Calculations on Cu3Ni3Sn2 in Fmmm (+3% biaxial strain in the (100) plane) with r²SCAN yield a density of states N(E) averaged over approximately EF ± 0.2 eV of 0.543 states/eV per atom and a mean in-plane stress σ∥ (positive = tensile) of 2.751 GPa. With r²SCAN, we obtain for ZnTiN2 in I-42d (remark: doubtful: two programs disagree under PBEsol) a lattice thermal conductivity perpendicular to the c axis at 300 K of 26.27 W/m·K. With r²SCAN, we obtain for rhombohedral MgB2SiO6 in R-3 a wavenumber of the lowest-lying optical phonon at the Brillouin zone centre (negative if imaginary) of 300.2 cm⁻¹, a lattice thermal conductivity at 300 K, averaged over x, y and z of 25.97 W/m·K, a lattice thermal conductivity perpendicular to the c axis at 300 K of 30.50 W/m·K, a κL,c(300 K) of 16.91 W/m·K and a directionally averaged lattice thermal conductivity at 300 K without isotope scattering of 26.75 W/m·K. With MACE-MPA-0 (machine-learned potential), we obtain for tetragonal AgNbHf in P4/nmm an elastic stiffness constant C44 of 56.17 GPa, a Poisson's ratio (Voigt–Reuss–Hill average) of 0.331, a polycrystalline longitudinal elastic wave velocity vl of 4.090 km s⁻¹, a speed of sound (shear waves, polycrystal) of 2.056 km s⁻¹ and a θD from the mean sound velocity of 256.6 K. In the lab, Al2Pt (Fm-3m) shows a = 5.91 Å (fluorite, 298 K) and a density of 7.963 g/cm³ (X-ray). Calculations on fluorite-type Al2Pt in Fm-3m with r²SCAN yield a lattice parameter a of 5.905 angstrom, a D_calc of 8.036 g cm⁻³, a mean nearest-neighbour distance of 2.557 angstrom and an average distance between Pt and its 8 nearest neighbours of 2.557 angstrom. Experiment gives KICl2 (P21/c) a volume of 33.47 Å³/atom (diffraction). Calculations on monoclinic KICl2 in C2/c with PBEsol yield a volume of 37.4 Å3/atom. Calculations on AgAuCuSbTe4 in P222 with PBEsol yield a density of states N(E) averaged over approximately EF ± 0.2 eV of 0.580 states/eV per atom. Calculations on Sc3Au2Pt in P4/mmm with r²SCAN yield a D_calc of 10.66 g cm⁻³, a mean nearest-neighbour distance of 2.889 angstrom, a lattice parameter a of 3.355 angstrom, a c-axis length of 10.02 angstrom and a mean Pt-site bond distance (CN = 8) of 2.858 angstrom. Calculations on CaCl4 in P-1 with r²SCAN yield a static dielectric constant of 9.0. Calculations on AgHg2Cu3 in P-3m1 with r²SCAN yield a formation energy per atom of 0.15 eV/atom. Calculations on hexagonal Sc2AsTe in P63/mmc with SCAN yield a density of states N(E) averaged over approximately EF ± 0.2 eV of 0.519 states/eV per atom. Calculations on cubic HgBaCsSb in F-43m with PBEsol yield a wavenumber of the lowest-lying optical phonon at the Brillouin zone centre (negative if imaginary) of 38.07 cm⁻¹ and a Δn (ne − no) of 0.000.